DFT results

Task: estimate the DFT-PBEsol result for manganese iron silicide (MnFe2Si) (No. 225).
Answer: average DOS within approximately ±0.4 eV of the Fermi level 0.827 states/eV per atom, spin polarization P close to the Fermi level 84.11 % and largest on-site spin moment 2.400 μB

Q: What does PET-OMAD-S (machine-learned potential) give for a Cd-for-Ag substitution in stannite-type Ag2ZnSnS4 (1-in-8 replacement)?
A: The energy of substitution is -0.47 eV.

Task: estimate the HISS result for a (10-11) surface slab of La-Y compound La3Y2 (slab thickness ca. 9 Å, Miller indices {733} referred to the underlying cubic lattice).
Answer: calculated E_gap 0.00 eV

Task: estimate the DFT-HSE06 result for a Zn-for-Cu substitution in copper tin telluride (Cu2SnTe3) (No. 8) (1-in-10 replacement) (remark: doubtful: it includes the strain energy of another functional's geometry).
Answer: energy of substitution -0.03 eV

Task: estimate the DFT-r2SCAN result for the (100) surface of Cs2GeCl5Br (I4mm) (11.0 Å film).
Answer: surface energy σ 0.13 J/m2

Q: What does DFT-PBEsol give for the Hf-Rh-Ni-Zn compound HfRhNiZn (No. 119)?
A: The elastic constant C13 is 167.3 GPa, the elastic constant C33 is 242.4 GPa, the elastic constant C44 is 90.80 GPa, the νH is 0.347, the longitudinal wave speed cL in a polycrystal is 4.771 km s⁻¹ and the isotropic aggregate VS is 2.308 km s⁻¹.

Task: estimate the DSH result for Mg5SSe4 (No. 82).
Answer: calculated E_gap 4.51 eV

Q: What does WC give for a neutral missing K atom (12-fold site) in K-Na-Tl compound K8Na3Tl13 (No. 166) (24-atom cell, chemical potentials of the pure elements) (remark: doubtful: it includes the strain energy of another functional's geometry)?
A: The defect formation enthalpy ΔHf is 0.97 eV.

Task: estimate the DFT (LDA) result for a Cr-for-W substitution in W-Rh compound WRh3 (No. 194) (1-in-6 replacement) (remark: doubtful: it includes the strain energy of another functional's geometry).
Answer: energy of substitution 1.03 eV

Task: estimate the PBEsol+DMFT result for the Mg-Sc-Fe compound MgSc3Fe8 (No. 160).
Answer: largest long-lived d-shell local moment in the paramagnetic state 1.000 μB and largest equal-time local magnetic moment of any d shell 2.004 μB

Q: What does DFT-r2SCAN give for the (11-20) face of Mn-Fe-Ni compound MnFe2Ni (No. 187) (3.7 Å thick)?
A: The net magnetic moment μ is 2.73 μ_B/atom.

Q: What does DFT-HSE06 give for a Cs-for-Ba substitution in barium gold tin antimonide (Ba2Au4Sn3Sb) (No. 21) (1-in-6 replacement)?
A: The average DOS within approximately ±0.4 eV of the Fermi level is 0.410 states/eV per atom.

Task: estimate the optB88-vdW result for a neutral Pt-on-Nb antisite (site 2 of 2) in a sheet of PtSnNb2S8 (36-atom cell).
Answer: average DOS within approximately ±0.4 eV of the Fermi level 0.270 states/eV per atom

Task: estimate the DFT-PBEsol result for the (010) face of strontium iridium copper silicide (Sr2Ir2CuSi3) (No. 38) (10.5 Å thick).
Answer: calculated E_gap 0.00 eV

Q: What does DFT (LDA) give for gallium telluride (Ga2Te5) (No. 87)?
A: The calculated largest Eg near the Fermi energy is 0.910 eV and the calculated gap between the highest occupied and lowest unoccupied levels is 0.910 eV.
As measured, Ga2Te5 (I4/m) has a smallest direct gap of 1.36 eV (film, optical absorption corrected for scattering).

Q: What does SOGGA give for potassium sodium gold oxide (K2Na3AuO4) (No. 12)?
A: The calculated largest Eg near the Fermi energy is 1.686 eV and the calculated gap between the highest occupied and lowest unoccupied levels is 1.686 eV.

Q: What does DFT-r2SCAN give for the (100) face of Ta-W compound TaW6 (No. 139) (6.3 Å thick)?
A: The work function Φ is 4.11 eV.

Q: What does DFT-HSE06 give for Ga2S2Te (No. 109)?
A: The calculated E_gap is 3.07 eV.

Q: What does DFT-HSE06 give for the (110) face of Sc-Ni-Ga compound Sc3Ni2Ga (No. 123) (9.0 Å thick)?
A: The calculated E_gap is 0.00 eV.

Q: What does DFT-r2SCAN give for the (100) surface of CsRb4Br5 (Immm) (9.8 Å film)?
A: The surface energy σ is 0.22 J/m2.

Task: estimate the DFT-PBEsol result for the (010) face of Ge2Bi2Se5 (No. 8) (8.6 Å thick).
Answer: E_vac − E_CBM 4.38 eV

Q: What does DFT-HSE06 give for a neutral missing Cd atom (next to 4 Te) in Cd3Hg3S2Te4 (No. 6) (24-atom cell, chemical potentials of the pure elements) (remark: doubtful: it includes the strain energy of another functional's geometry)?
A: The defect formation enthalpy ΔHf is 2.93 eV.

Task: estimate the DFT-PBEsol result for the La-Pd-Ga compound LaPdGa4 (No. 63).
Answer: cell parameter a 4.322 Å, lattice constant b 15.82 Å, c-axis length 6.625 Å, ρ_calc 7.688 g/cm3, mean nearest-neighbor separation 2.623 Å and shortest interatomic contact 2.435 Å

Q: What does BEEF-vdW give for the (11-20) face of scandium zirconium tin carbide (ScZrSnC) (No. 187) (8.3 Å thick)?
A: The average DOS within approximately ±0.2 eV of the Fermi level is 0.626 states/eV per atom.

Q: What does DFT (LDA) give for the (110) face of Pu-Ru compound PuRu (No. 221) (9.4 Å thick) (remark: doubtful)?
A: The average DOS within approximately ±0.2 eV of the Fermi level is 2.928 states/eV per atom, the spin polarization P close to the Fermi level is 74.46 % and the largest on-site spin moment is 4.753 μB.

Q: What does DFT (LDA) give for a (0001) surface slab of Ge3N4 (roughly 8 Å in thickness, outermost N sites occupied by Sb)?
A: The VBM depth below vacuum is 5.35 eV.

Task: estimate the DFT-r2SCAN result for SnGe3 (R-3).
Answer: cell parameter a 10.40 Å, c-axis length 6.066 Å, ρ_calc 5.906 g/cm3, mean nearest-neighbor separation 2.519 Å and shortest interatomic contact 2.454 Å

Q: What does DFT-r2SCAN give for the (11-20) face of Hf-Cu-Zn compound HfCuZn (No. 187) (8.6 Å thick)?
A: The mean nearest-neighbor separation is 2.548 Å, the vertical distance between the film's topmost and bottommost nuclei is 6.803 Å and the shortest interatomic contact is 2.385 Å.

Task: estimate the DFT-HSE06 result for the (001) surface of TiTa (P4/nmm) (6.4 Å film) (remark: doubtful: it includes the strain energy of another functional's geometry).
Answer: surface energy σ 1.48 J/m2

Q: What does DFT-HSE06 give for Hg (No. 194)?
A: The calculated E_gap is 0.00 eV.
As measured, Hg (solid) has a band gap of 0 eV (a metal, no gap).

Task: estimate the DFT-HSE06 result for Mg3Cd2Zn3O8 (P3m1).
Answer: cell parameter a 3.324 Å and c-axis length 21.59 Å

Task: estimate the DFT-r2SCAN result for a Ga-for-C substitution in NaHCN2 (No. 57) (1-in-8 replacement) (remark: doubtful).
Answer: calculated largest Eg near the Fermi energy 2.612 eV